First-principles data

Formula; Symmetry; Case; Theory; Remark; Result; experimental value
MoTl2O6; C2/c; -; r2SCAN; -; "density 7.85 g/cm³; energy above competing phases 75 meV/atom; cohesive energy 4.27 eV/atom"; -
TaAgS3; P31; -; r2SCAN; -; volume 21.7 Å³ per atom; TaAgS3 (Cmc21): volume = 18.39 Å³/atom (diffraction)
Fe2Co2B; Pm; -; r2SCAN; -; "density 7.97 g/cm³; energy above competing phases 25 meV/atom; cohesive energy 5.21 eV/atom; states at Fermi level 0.32 per eV per atom"; -
TcFeF7; C2221; -; r2SCAN+U+rVV10; -; volume 12.1 Å³ per atom; -
K3MnGa2O10H4; C2; -; r2SCAN; -; "density 2.85 g/cm³; energy above competing phases 49 meV/atom; cohesive energy 4.05 eV/atom"; -
Hf3ScN4; Pm-3m; -; r2SCAN; -; "shear modulus 184 GPa; Young's modulus 449 GPa"; -
CoMn2Si; P4/nmm; -; r2SCAN; -; volume 12.0 Å³ per atom; -
BiGaO5C; P21/c; -; r2SCAN+rVV10; -; "density 6.75 g/cm³; energy above competing phases -16 meV/atom; cohesive energy 5.14 eV/atom"; -
ZnY2Se4; Pnma; -; r2SCAN+rVV10; -; formation energy -1.78 eV per atom; -
KNaRuO4; Pna21; -; HSE06; -; calculated least direct gap 2.51 eV; -
Al4NiCo3Mn (1 1 0); Cmmm; -; r2SCAN; perhaps lowered by a distortion; surface energy 2.15 J/m²; -
spinel Zr3N4; -; -; r2SCAN; -; "shear modulus 91 GPa; Young's modulus 239 GPa"; Zr3N4 (Pnma): Young's modulus = 171.5 GPa (film, mean of five paired hardness and modulus readings)
Sn2CaAs2; R-3m; -; r2SCAN; -; "shear modulus 33 GPa; Young's modulus 81 GPa"; -
GeAt2; P-3m1; -; vdW-DF-cx; -; magnetic moment 0.00 μB per atom; -
Y2Zr2O4NI3; P21/m; -; r2SCAN+rVV10; -; volume 20.6 Å³ per atom; -
Mg2Ti(CN2)N2; C2/c; -; r2SCAN+rVV10; -; "density 3.42 g/cm³; energy above competing phases 32 meV/atom; cohesive energy 5.61 eV/atom"; -
V2WO7; P21; -; r2SCAN+U+rVV10; -; "density 6.31 g/cm³; energy above competing phases 33 meV/atom"; V2WO7 (monoclinic, C2): density = 5.41 g/cm³ (directly measured, not X-ray)
Ga3Se4; P-43m; -; r2SCAN+rVV10; -; "density 4.93 g/cm³; energy above competing phases 141 meV/atom; cohesive energy 3.39 eV/atom; states at Fermi level 0.36 per eV per atom"; -
V2RuO6; P42/mnm; -; r2SCAN+U; -; "density 5.46 g/cm³; energy above competing phases 26 meV/atom"; -
TcAlLaO5; C2/c; -; r2SCAN; -; formation energy -2.86 eV per atom; -
TaSnGaS5; P3m1; -; r2SCAN+rVV10; the magnetic order is undecided; "largest atomic moment 0.34 μB; magnetisation 0.05 T; size of the spin polarisation at Fermi level 79 %; lead of parallel spins over the best other order 0.0 meV per magnetic atom"; -
defect chalcopyrite Ga2ZnSe4; -; -; r2SCAN; -; volume 24.2 Å³ per atom; -
Rh2Y3Ge; Pnma; -; r2SCAN; -; "density 6.80 g/cm³; cohesive energy 5.33 eV/atom; states at Fermi level 0.512 per eV per atom"; -
Pt3Ir3Zr2; P4mm; -; r2SCAN; -; bulk modulus 264 GPa; -
Ta3O4N; C2/m; -; r2SCAN; -; magnetic moment 0.12 μB per atom; -
Ti4V4N7; I4/mmm; double counting: following, bands: pbesol, kelvin: 600; PBEsol+DMFT at 600 K, paramagnetic; -; paramagnet's gap by DMFT 0.0 eV; -
PbF2; I41/amd; -; r2SCAN; -; "density 5.79 g/cm³; energy above competing phases 116 meV/atom; cohesive energy 3.97 eV/atom"; PbF2 (phase not stated): density = 8.24 g/cm³ (293 K, one of two values), cohesive energy = 3.51 eV per atom (heats of formation)
L21 InTiPd2 (3 3 1); -; -; r2SCAN; -; surface energy 1.53 J/m²; -
NbHf2O6; P63/mmc; -; r2SCAN; the magnetic order is undecided; magnetic moment 0.11 μB per atom; -
BiNi2Mg; Fm-3m; -; r2SCAN+rVV10; -; "density 9.46 g/cm³; energy above competing phases 196 meV/atom; cohesive energy 3.51 eV/atom; states at Fermi level 0.43 per eV per atom"; -
wurtzite HgSe; -; -; r2SCAN; -; calculated band gap 0.00 eV; HgSe (F-43m): band gap = 0.0 eV (zero-gap material)
V11As12; R-3; -; r2SCAN; -; "largest atomic moment 1.53 μB; magnetisation 0.21 T; size of the spin polarisation at Fermi level 38 %; lead of parallel spins over the best other order -26 meV per magnetic atom"; -